Simulation summary

In experiments on OsP2 (Pnnm), the volume is 14.45 Å³/atom (120 K, diffraction). revPBE predicts that marcasite-type OsP2 has a V/N of 15 Å³/atom. As measured, MnB (Pnma) has a = 5.563, b = 2.977, c = 4.147 Å (300 K, diffraction, on the paper's own axes). AM05 gives FeB-type MnB (Pnma) a lattice parameter a of 5.344 Å, a b lattice parameter of 2.957 Å and a c lattice constant of 4.065 Å. Experiment gives PbS (Fm-3m) a volume of 25.98 Å³/atom (200 K, diffraction). revPBE+D3 gives rock-salt PbS a V/N of 26 Å³/atom. As measured, Cs2HgSe2 (Pbam) has an optical gap of 3.0 eV (at an unstated temperature, by diffuse reflectance, on a powder). CAM-B3LYP gives Cs2HgSe2 (Pbam) (lattice parameters and atomic positions from r2SCAN+rVV10) a computed band gap of 5.5 eV.